{"formula": "ZnBiAsO", "sg": "#166", "xc": "PBEsol", "volume per atom [Å3/atom]": 18.4}
{"formula": "ordered ZnS₀.₅Se₀.₅", "sg": "#122", "xc": "r²SCANh", "volume per atom [Å3/atom]": 21.1}
{"formula": "platinum digermanide", "sg": "#225", "xc": "PBEsol", "volume per atom [Å3/atom]": 18.0, "experimental value": "PtGe2 (Pnnm): volume 17.39 Å³/atom (diffraction)"}
{"formula": "Cu₄O₃", "sg": "#141", "xc": "HSE06", "volume per atom [Å3/atom]": 12.0, "experimental value": "volume 12.09 Å³/atom (diffraction)"}
{"formula": "tin ditelluride", "sg": "#58", "xc": "r²SCAN", "volume per atom [Å3/atom]": 36.2}
{"formula": "AgLiS", "sg": "#31", "xc": "PET-OMAD-S (machine-learned potential)", "volume per atom [Å3/atom]": 17.1}
{"formula": "ordered Ge₀.₄Si₀.₆", "sg": "#74", "xc": "r²SCAN", "volume per atom [Å3/atom]": 21.1}
{"formula": "AgRbSe", "sg": "#194", "xc": "PBEsol", "volume per atom [Å3/atom]": 28.8}
{"formula": "AlPt₂V", "sg": "#225", "xc": "r²SCAN+rVV10", "volume per atom [Å3/atom]": 14.7}
{"formula": "YSeO₃F", "sg": "#11", "xc": "SevenNet-l3i5 (machine-learned potential)", "volume per atom [Å3/atom]": 17.3}
{"formula": "InKSi", "sg": "#187", "xc": "PBEsol+D3(BJ)", "volume per atom [Å3/atom]": 29.0}
{"formula": "zinc-blende magnesium sulfide", "xc": "PET-OMAD-S (machine-learned potential)", "volume per atom [Å3/atom]": 22.5, "experimental value": "MgS (Fm-3m): volume 17.61 Å³/atom (diffraction)"}